Simulation summary

Compound & Symmetry & System & Functional & Remark & Result & measured \\
\hline
SrHfCoAs2 & I-4m2 & - & HSE06 & - & atomic volume 22.0 Å³/atom & - \\
SnO2 & Pbca & - & PBEsol & doubtful & mean high-frequency relative permittivity 4.586; static refractive index n(0) averaged over directions 2.142 & SnO2 (P42/mnm): electronic permittivity = 4.05 (average over crystal directions), refractive index = 1.997 (at 589 nm) \\
Pb4SnS5 & C2/m & - & PET-MAD-S 1.6 (machine-learned potential) & without LO-TO splitting & highest Γ-point phonon frequency 221 cm^-1 & - \\
BeS & P4/nmm & - & PET-MAD-S 1.6+D3(BJ) (machine-learned potential) & - & atomic volume 16.0 Å³/atom & - \\
Zn2Si2P2SbAs & C2 & - & r2SCAN & - & atomic volume 21.5 Å³/atom & - \\
LaAgCu4 & F-43m & - & PBEsol & - & atomic volume 15.5 Å³/atom & - \\
GeS2 & P3_121 & under biaxial strain of -1.5% in the (0001) plane & PBEsol & - & lowest optical phonon frequency at Γ (imaginary shown as negative) 59.24 cm^-1 & - \\
Ca4Sn2Se5S & C2 & - & LDA & - & atomic volume 24.6 Å³/atom & - \\
TaV5 & Cmmm & - & PBEsol & - & lowest optical phonon frequency at Γ (imaginary shown as negative) 141.8 cm^-1 & - \\
InGaAs2O8 & C2 & - & r²SCAN+D3(BJ)-ATM & - & max. Γ phonon freq. (computed cell) 936.7 cm^-1 & - \\
pirquitasite (Ag2ZnSnS4) & I-4 & at p = 4 GPa & PET-OMAD-S (machine-learned potential) & - & lowest optical phonon frequency at Γ (imaginary shown as negative) 13.26 cm^-1 & - \\
Al4NPAs2 & P-42m & under biaxial strain of +1% in the (001) plane & HSE06 & - & relative change in the (001) interplanar spacing -0.976 % & - \\
CsAgO2 & Pmmm & - & HSE06 & - & atomic volume 19.9 Å³/atom & - \\
LaLuTa2O8 & C2 & - & r2SCAN & - & hole effective mass (harmonic mean over directions) 1.918 mₑ & - \\
ZrPd2Ag & I4/mmm & - & EAM (force field) & - & lowest optical phonon frequency at Γ (imaginary shown as negative) 129.7 cm^-1 & - \\
AuInS2 & Pmn2_1 & - & PBEsol & without LO-TO splitting & highest Γ-point phonon frequency 333 cm^-1 & - \\
LiBGeO4 & I-4 & - & LAK & doubtful: it includes the strain energy of another functional's geometry & formation enthalpy -2.33 eV/atom & - \\
HfAgGa & Amm2 & - & r2SCAN & - & formation enthalpy -0.26 eV/atom & - \\
Mo3SSe4Te & Cm & under biaxial strain of -3.6% in the (100) plane & rVV10 & doubtful: two programs disagree under rVV10 & strain-induced change in total energy 20.81 meV per atom & - \\
MgSc2O & R-3m & - & MACE-MPA-0 (machine-learned potential) & - & B_0 80 GPa & - \\
InGa7Se6S2 & P3m1 & at p = 2 GPa & rVV10 & - & lowest optical phonon frequency at Γ (imaginary shown as negative) 17.26 cm^-1 & - \\
CdTiWO6 & P312 & - & r²SCAN+rVV10 & - & electron effective mass 1.39 mₑ & - \\
Nb4Rh4Sn3Sb & P-43m & under biaxial strain of -1% in the (111) plane & PET-OMat-S (machine-learned potential) & - & lowest optical phonon frequency at Γ (imaginary shown as negative) 93.51 cm^-1 & - \\
PtPdSi4 & P4/mmm & at p = 5 GPa & OFR2 & - & electronic density of states near the Fermi level (within about 0.2 eV) 0.304 states/eV per atom & - \\
Hf4ZnGeC2 & P-6m2 & - & PBEsol & - & G_H 87.21 GPa; E_VRH 218.4 GPa; C11 287.5 GPa; C12 89.18 GPa; C13 81.56 GPa; C33 245.8 GPa & - \\
ordered Sr0.5Ca0.5O & R-3m & - & WC & - & calculated band gap 3.30 eV & - \\
Ta2Nb2CN & P-3m1 & - & WC & - & atomic volume 13.6 Å³/atom & - \\
BaSrZnAg & F-43m & - & PET-OMat-S (machine-learned potential) & without LO-TO splitting & highest Γ-point phonon frequency 101 cm^-1 & - \\
Co2P2SeS & P2_1 & - & HLE16 & doubtful & hole effective mass (harmonic mean over directions) 0.405 mₑ & - \\
MgZr3N & Pmmm & -3.6% biaxial strain in the (100) plane & r2SCAN & - & first-shell Zr bond distance (max.) 2.260 angstrom; relative change in the (100) interplanar spacing 1.862 % & - \\
SrAlB2O6 & R-3 & - & PBEsol & - & atomic volume 10.8 Å³/atom & - \\
NbIrAgPt & Pmmm & with the lattice vectors of NbIrRhPt & r2SCAN & - & electronic density of states near the Fermi level (within about 0.2 eV) 0.959 states/eV per atom; average Fermi velocity 3.219 10⁵ m/s; ħω_p (directional average) 5.167 eV; direction-averaged ρλ 7.894 10⁻¹⁶ Ω m² & - \\